Simulation summary

Calculations on GaBr [Cmcm] with HSE06 hybrid DFT yield a computed band gap of 1.71 eV.

Calculations on LaBiTeO6 [P2_12_12_1] with HSE06 hybrid DFT yield a computed band gap of 4.62 eV.

Calculations on Cs7Tl6In5 [R3c] with HSE06 hybrid DFT yield a computed band gap of 0.69 eV.

Calculations on WRuB4 (tungsten ruthenium boride) [P-6m2] with r2SCAN meta-GGA yield a computed band gap of 0.00 eV.

Calculations on AgPN2 [I-42d] with HSE06 hybrid DFT yield a computed band gap of 3.38 eV.

With DD-r²SCANH with spin-orbit coupling, we obtain for InSnSbO6 [P4_2nm] a computed band gap of 3.75 eV.

Calculations on Rb3Ag2GaSeS3 [P2_1/c] with HSE06 hybrid DFT yield a computed band gap of 2.90 eV.

As measured, GdBiFe2O6 (alloy, Pnma) has a band gap of 1.8 eV (UV-vis absorption). Calculations on GdBiFe2O6 (gadolinium bismuth iron oxide) [Pmn2_1] with HSEsol yield a computed band gap of 3.01 eV.

Calculations on NaYCd2S4 (sodium yttrium cadmium sulfide) [P-3m1] with HSE06 hybrid DFT yield a computed band gap of 2.88 eV.

Measurements on ZrO2 (P21/c) find a band gap of 5.5 eV. Calculations on monoclinic ZrO2 [P21/c] with HSE06 hybrid DFT yield a computed band gap of 5.21 eV.

With r²SCAN+rVV10, we obtain for (PH4)Cl·3HF [R3] a computed band gap of 5.96 eV.

With r²SCAN+rVV10, we obtain for (NH4)2K10LiZn6RhF28 [P1] a computed band gap of 2.61 eV.

Calculations on Rb2CaSn [P63/mmc] with HSE06+D3 yield a computed band gap of 0.00 eV.

Calculations on YBiTiO5 (yttrium bismuth titanium oxide) [Pnma] with HSE06+D3 yield a computed band gap of 3.71 eV.

When AgGaO2 (3-layer polytype, R-3m) is measured, the band gap is 2.5 eV (powder, diffuse reflectance). Calculations on 2H-silver gallium oxide with HSE06 hybrid DFT yield a computed band gap of 2.09 eV.

Calculations on rubidium peroxide [Immm] with HSE06 hybrid DFT yield a computed band gap of 3.40 eV.